First-principles data

CaAuGa (space group Pnma, No. 62) | r2SCAN | unit cell dimension a 7.312 Å | b-axis length 4.544 Å | unit-cell parameter c 7.673 Å | mass density 7.992 g/cc | mean NN distance 2.786 Å; vs measured: a = 7.282, b = 4.542, c = 7.733 Å (X-ray diffraction, on the paper's own axes)
CsRb₃Pd₂H₈ (space group P4̄, No. 81), at 1 GPa | HSE06 | unit cell dimension a 5.867 Å | unit-cell parameter c 8.506 Å | mass density 3.461 g/cc | mean NN distance 2.019 Å | shortest bond length from Cs to its first coordination sphere 2.983 Å | maximum first-shell bond length around cesium 3.107 Å
La₄Sc₄Ge₄CN (space group Cmmm, No. 65) | r2SCAN | unit cell dimension a 6.294 Å | b-axis length 16.00 Å | unit-cell parameter c 6.294 Å | mass density 5.512 g/cc | mean NN distance 2.561 Å | shortest bond length from Sc to its first coordination sphere 2.212 Å
dialuminium titanium pentaoxide (Al₂TiO₅) (space group Pnnm, No. 58), at 20 GPa | r2SCAN | unit cell dimension a 7.506 Å | b-axis length 7.904 Å | unit-cell parameter c 5.661 Å | mass density 3.596 g/cc | mean NN distance 1.779 Å | shortest bond length from Ti to its first coordination sphere 1.753 Å; vs measured: Al2TiO5 (orthorhombic, Cmcm) at ambient pressure: density 3.62 g/cm³
SbI₅ (space group P1̄, No. 2), at 6 GPa | rev-vdW-DF2 | unit cell dimension a 6.877 Å | b-axis length 6.948 Å | unit-cell parameter c 9.261 Å | mass density 6.484 g/cc | mean NN distance 2.897 Å | average distance from the Sb site to its 6 nearest neighbors 2.952 Å
BaAg2SiSe2Te2 (space group Fmm2), +1% uniaxial strain along [001] | HSE06 | unit cell dimension a 10.14 Å | b-axis length 10.67 Å | unit-cell parameter c 8.740 Å | mass density 5.580 g/cc | mean NN distance 2.607 Å | shortest bond length from Si to its first coordination sphere 2.263 Å
Y2CuAgSe4 (space group Pm), +2.4% biaxial strain in the (001) plane | r2SCAN | unit cell dimension a 6.758 Å | b-axis length 4.249 Å | unit-cell parameter c 7.067 Å | mass density 5.442 g/cc | mean NN distance 2.601 Å | shortest bond length from Ag to its first coordination sphere 2.600 Å
LuSe5 (space group Cmcm) | r²SCAN+D3(BJ) | unit cell dimension a 3.858 Å | b-axis length 14.87 Å | unit-cell parameter c 11.19 Å | mass density 5.896 g/cc | mean NN distance 2.608 Å | shortest bond length from Se to its first coordination sphere 2.409 Å
YCuSTe (space group P21/c) | HSE06 | unit cell dimension a 6.329 Å | b-axis length 7.410 Å | unit-cell parameter c 7.393 Å | mass density 5.989 g/cc | mean NN distance 2.491 Å | lattice parameter β (conventional cell) 93.41 °
Ru₄CoNi₃ (space group Imm2, No. 44), at 10 GPa | PBEsol | unit cell dimension a 2.588 Å | b-axis length 16.04 Å | unit-cell parameter c 4.480 Å | mass density 11.42 g/cc | mean NN distance 2.489 Å | shortest bond length from Ru to its first coordination sphere 2.479 Å
WTiIr2O8 (space group Cmm2), +0.5% biaxial strain in the (100) plane | r2SCAN | unit cell dimension a 6.616 Å | b-axis length 6.754 Å | unit-cell parameter c 5.945 Å | mass density 9.303 g/cc | mean NN distance 1.932 Å | shortest bond length from O to its first coordination sphere 1.866 Å
Ti₂Ag₅ (space group R3̄m, No. 166), at 3 GPa | r2SCAN | unit cell dimension a 2.897 Å | unit-cell parameter c 48.74 Å | mass density 8.930 g/cc | mean NN distance 2.838 Å | shortest bond length from Ti to its first coordination sphere 2.744 Å | maximum first-shell bond length around titanium 2.897 Å